Formula  Symmetry  System  Functional  Result  experiment
Al2ScInN4  P4mm  -  PET-OMAD-S (machine-learned potential)  shear modulus (Hill average) 58.14 GPa; Young's modulus (Hill average) 159.4 GPa; elastic constant C11 434.0 GPa; elastic constant C12 51.31 GPa; elastic constant C13 131.9 GPa; elastic constant C33 351.2 GPa  -
C15 HfW₂  No. 227  -  PET-OMAD-S (machine-learned potential)  shear modulus (Hill average) 81.19 GPa; Young's modulus (Hill average) 216.3 GPa; elastic constant C11 309.2 GPa; elastic constant C12 167.2 GPa; elastic constant C44 88.77 GPa; Poisson's ratio (Hill average) 0.332  -
LiGa  No. 227  -  PBEsol  shear modulus (Hill average) 31.77 GPa; Young's modulus (Hill average) 78.05 GPa; elastic constant C11 69.08 GPa; elastic constant C12 37.28 GPa; elastic constant C44 50.35 GPa; resistivity times mean free path, ρλ (mean over directions) 40.67 10⁻¹⁶ Ω m²  -
BAlPSb  No. 156  -  PET-OMAD-S (machine-learned potential)  shear modulus (Hill average) 48.80 GPa; Young's modulus (Hill average) 123.4 GPa; elastic constant C11 161.8 GPa; elastic constant C12 58.30 GPa; elastic constant C13 31.48 GPa; elastic constant C33 220.4 GPa  -
In₂NP  No. 156  -  PET-OMAD-S (machine-learned potential)  shear modulus (Hill average) 35.55 GPa; Young's modulus (Hill average) 93.62 GPa; elastic constant C11 133.7 GPa; elastic constant C12 57.60 GPa; elastic constant C13 53.53 GPa; elastic constant C33 173.2 GPa  -
VMo₂B₆  No. 166  -  PET-OMAD-S (machine-learned potential)  shear modulus (Hill average) 187.0 GPa; Young's modulus (Hill average) 447.9 GPa; highest zone-centre vibration of the computed cell 901.3 cm⁻¹; Poisson's ratio (Hill average) 0.197; longitudinal speed of sound in a polycrystal 8.528 km/s; transverse speed of sound in a polycrystal 5.238 km/s  -
AuAg₂Sb  No. 164  -  PET-MAD-S 1.6 (machine-learned potential)  shear modulus (Hill average) 9.20 GPa; Young's modulus (Hill average) 26.64 GPa; elastic constant C11 94.96 GPa; elastic constant C12 80.90 GPa; elastic constant C13 73.72 GPa; elastic constant C33 118.5 GPa  -
zinc-blende ZnTe  -  -  PBEsol  shear modulus (Hill average) 24.17 GPa; Young's modulus (Hill average) 62.75 GPa; elastic constant C11 72.72 GPa; elastic constant C12 41.28 GPa; elastic constant C44 32.25 GPa; highest zone-centre vibration of the computed cell 185.5 cm⁻¹  shear modulus 23.5 GPa, Young's modulus 61.1 GPa, C11 71.3 GPa (cubic), C12 40.7 GPa (300 K), C44 31.2 GPa (cubic)
zinc-blende BeTe  -  -  PET-OMAD-S (machine-learned potential)  shear modulus (Hill average) 38.35 GPa; Young's modulus (Hill average) 94.35 GPa; elastic constant C11 94.39 GPa; elastic constant C12 40.23 GPa; elastic constant C44 48.42 GPa; Poisson's ratio (Hill average) 0.230  BeTe (F-43m): C11 89 GPa (film, Raman frequencies of folded acoustic phonons)
CaB₆  No. 221  -  PET-OMAD-S (machine-learned potential)  shear modulus (Hill average) 73.48 GPa; Young's modulus (Hill average) 188.0 GPa; elastic constant C11 404.0 GPa; elastic constant C12 10.96 GPa; elastic constant C44 32.54 GPa; Poisson's ratio (Hill average) 0.279  Young's modulus 451.11 GPa (293 K)
L10 TiGa  -  -  PET-OMAD-S (machine-learned potential)  shear modulus (Hill average) 61.32 GPa; Young's modulus (Hill average) 156.0 GPa; elastic constant C11 175.6 GPa; elastic constant C12 71.56 GPa; elastic constant C13 87.46 GPa; elastic constant C33 185.0 GPa  -
rock-salt LiH  -  pressurized to 5 GPa  LDA  shear modulus (Hill average) 59.68 GPa; Young's modulus (Hill average) 132.6 GPa; elastic constant C11 141.0 GPa; elastic constant C12 14.60 GPa; elastic constant C44 57.45 GPa  LiH (Fm-3m) at ambient pressure: shear modulus 35 GPa (polycrystal, 298 K, 7Li isotope, ultrasound), Young's modulus 76 GPa (polycrystal, 298 K, 7Li isotope, ultrasound), C11 65.31 GPa (single crystal, 298 K, natural Li isotopes, adiabatic), C12 14.76 GPa (single crystal, 298 K, natural Li isotopes, adiabatic); LiH (NaCl type, Fm-3m) at ambient pressure: C44 46.2 GPa (single crystal, 298 K, 7Li isotope, ultrasonic)
Re  Fm-3m  -  PET-OMAD-S (machine-learned potential)  shear modulus (Hill average) 146.7 GPa; Young's modulus (Hill average) 388.5 GPa; elastic constant C11 532.2 GPa; elastic constant C12 285.4 GPa; elastic constant C44 164.7 GPa; Poisson's ratio (Hill average) 0.324  Re (P63/mmc): shear modulus 176 GPa (polycrystal, 293 K); Re (hcp, P63/mmc): Young's modulus 461 GPa (298 K, approximate), Poisson's ratio 0.26
cubic ZnS  -  -1% (001) biaxial strain  PBEsol  shear modulus (Hill average) 34.42 GPa; Young's modulus (Hill average) 90.71 GPa; energy relative to the unstrained cell 1.491 meV/atom; Poisson's ratio (Hill average) 0.318; longitudinal speed of sound in a polycrystal 5.502 km/s  unstrained ZnS (cubic, F-43m): shear modulus 33 GPa (293 K, polycrystal average from single-crystal data); unstrained ZnS (sphalerite, F-43m): Poisson's ratio 0.29 (CVD material), longitudinal speed of sound 5.31 km/s; unstrained ZnS (zincblende, F-43m): Young's modulus 75 GPa
scheelite-type BaMoO₄  -  pressurized to 12 GPa  PET-OMAD-S (machine-learned potential)  shear modulus (Hill average) 23.46 GPa; Young's modulus (Hill average) 65.78 GPa; elastic constant C11 153.4 GPa; elastic constant C12 128.4 GPa; elastic constant C13 89.00 GPa; elastic constant C33 118.4 GPa  -
HfMg₂B₆  No. 166  -  PET-OMAD-S (machine-learned potential)  shear modulus (Hill average) 156.0 GPa; Young's modulus (Hill average) 364.7 GPa; highest zone-centre vibration of the computed cell 784.2 cm⁻¹; energy of mixing from MgB2 and HfB2 in the P6/mmm structure 44.52 meV/atom; Poisson's ratio (Hill average) 0.169; longitudinal speed of sound in a polycrystal 8.350 km/s  -
Ga₂NAs  No. 115  -  PET-OMAD-S (machine-learned potential)  shear modulus (Hill average) 61.35 GPa; Young's modulus (Hill average) 153.7 GPa; elastic constant C11 213.1 GPa; elastic constant C12 34.19 GPa; elastic constant C13 65.26 GPa; elastic constant C33 177.9 GPa  -
ReSi  No. 198  -  PET-OMAD-S (machine-learned potential)  shear modulus (Hill average) 95.50 GPa; Young's modulus (Hill average) 253.5 GPa; elastic constant C11 324.7 GPa; elastic constant C12 204.2 GPa; elastic constant C44 130.1 GPa; Poisson's ratio (Hill average) 0.327  -
TaV  No. 221  -  PET-OMAD-S (machine-learned potential)  shear modulus (Hill average) 25.06 GPa; Young's modulus (Hill average) 71.66 GPa; highest zone-centre vibration of the computed cell 237.9 cm⁻¹; energy of mixing from V and Ta in the Im-3m structure 16.89 meV/atom; Poisson's ratio (Hill average) 0.430; longitudinal speed of sound in a polycrystal 4.021 km/s  -
rock-salt KBr  -  -  PBEsol  shear modulus (Hill average) 8.16 GPa; Young's modulus (Hill average) 20.82 GPa; elastic constant C11 36.81 GPa; elastic constant C12 4.81 GPa; elastic constant C44 5.01 GPa  shear modulus 7.86 GPa (rock salt, 300 K, Hill average of single-crystal constants, ultrasonic pulse), Young's modulus 26.9 GPa (cubic, single crystal), C11 33.3 GPa (single crystal, 298 K), C12 5.8 GPa (NaCl type, single crystal, 298 K, adiabatic), C44 5.2 GPa (single crystal)
fergusonite LaNbO₄  No. 15  pressurized to 8 GPa  PBEsol  shear modulus (Hill average) 66.58 GPa; Young's modulus (Hill average) 176.8 GPa; Poisson's ratio (Hill average) 0.328; longitudinal speed of sound in a polycrystal 6.378 km/s; transverse speed of sound in a polycrystal 3.230 km/s  -
MoSi2-type OsAl₂  -  -1% (110) biaxial strain  PBEsol  shear modulus (Hill average) 157.6 GPa; Young's modulus (Hill average) 379.8 GPa; energy relative to the unstrained cell 4.082 meV/atom; mean in-plane stress, positive in tension -4.825 GPa; Poisson's ratio (Hill average) 0.205  -
cubic Rb₂Se  -  -  LDA  shear modulus (Hill average) 7.19 GPa; Young's modulus (Hill average) 19.08 GPa; elastic constant C11 29.40 GPa; elastic constant C12 12.82 GPa; elastic constant C44 6.54 GPa  -
fluorite-type CoSi₂  No. 225  -  PET-OMAD-S (machine-learned potential)  shear modulus (Hill average) 83.92 GPa; Young's modulus (Hill average) 220.1 GPa; elastic constant C11 278.6 GPa; elastic constant C12 152.8 GPa; elastic constant C44 101.8 GPa; Poisson's ratio (Hill average) 0.312  Young's modulus 160 GPa, C11 225 GPa (single crystal, 298 K, ultrasonic), C12 138 GPa (single crystal, 298 K, ultrasonic), C44 84 GPa (single crystal, 298 K, ultrasonic)
Nb₂WCN₂  No. 187  -  MACE-MPA-0 (machine-learned potential)  shear modulus (Hill average) 110.0 GPa; Young's modulus (Hill average) 294.1 GPa; elastic constant C11 445.3 GPa; elastic constant C12 206.7 GPa; elastic constant C13 212.8 GPa; elastic constant C33 567.8 GPa  -
InAlNSb  No. 160  -  MACE-MPA-0 (machine-learned potential)  shear modulus (Hill average) 20.34 GPa; Young's modulus (Hill average) 55.01 GPa; elastic constant C11 80.29 GPa; elastic constant C12 44.68 GPa; elastic constant C13 52.52 GPa; elastic constant C33 109.9 GPa  -
α-CsCl  -  -  PET-OMAD-S (machine-learned potential)  shear modulus (Hill average) 10.53 GPa; Young's modulus (Hill average) 26.43 GPa; elastic constant C11 36.80 GPa; elastic constant C12 8.63 GPa; elastic constant C44 8.65 GPa; Poisson's ratio (Hill average) 0.256  shear modulus 9.91 GPa (CsCl structure, polycrystal, 298 K, Voigt-Reuss-Hill average of single-crystal constants, from single-crystal elastic constants), Young's modulus 25 GPa, C11 36.4 GPa (single crystal, 293 K, ultrasonic), C12 9.2 GPa (cesium chloride), C44 8 GPa (CsCl type, 298 K), Poisson's ratio 0.266 (298 K, adiabatic, Hill average of single-crystal elastic constants, ultrasonic)
NbRu₂  No. 139  -  PET-MAD-S 1.6 (machine-learned potential)  shear modulus (Hill average) 47.36 GPa; Young's modulus (Hill average) 133.1 GPa; elastic constant C11 387.2 GPa; elastic constant C12 108.6 GPa; elastic constant C13 193.5 GPa; elastic constant C33 339.9 GPa  -
K₂HI  No. 123  -  PBEsol  shear modulus (Hill average) 7.04 GPa; Young's modulus (Hill average) 17.77 GPa; highest zone-centre vibration of the computed cell 332.8 cm⁻¹; Poisson's ratio (Hill average) 0.263; longitudinal speed of sound in a polycrystal 3.074 km/s; transverse speed of sound in a polycrystal 1.743 km/s  -
Sr₂Bi  No. 139  -  PET-OMAD-S (machine-learned potential)  shear modulus (Hill average) 19.92 GPa; Young's modulus (Hill average) 47.55 GPa; elastic constant C11 46.12 GPa; elastic constant C12 13.12 GPa; elastic constant C13 11.64 GPa; elastic constant C33 71.23 GPa  -
GaAl2P2N  Cm  -  PET-OMat-S (machine-learned potential)  shear modulus (Hill average) 57.96 GPa; Young's modulus (Hill average) 145.6 GPa; Poisson's ratio (Hill average) 0.256; Vickers hardness (empirical estimate) 8.751 GPa; longitudinal speed of sound in a polycrystal 7.350 km/s; transverse speed of sound in a polycrystal 4.209 km/s  -
chalcopyrite Ga2PAs  I-42d  -  PBEsol  shear modulus (Hill average) 48.11 GPa; elastic constant C33 122.2 GPa; elastic constant C44 61.35 GPa; Poisson's ratio (Hill average) 0.216; Vickers hardness (empirical estimate) 7.264 GPa  -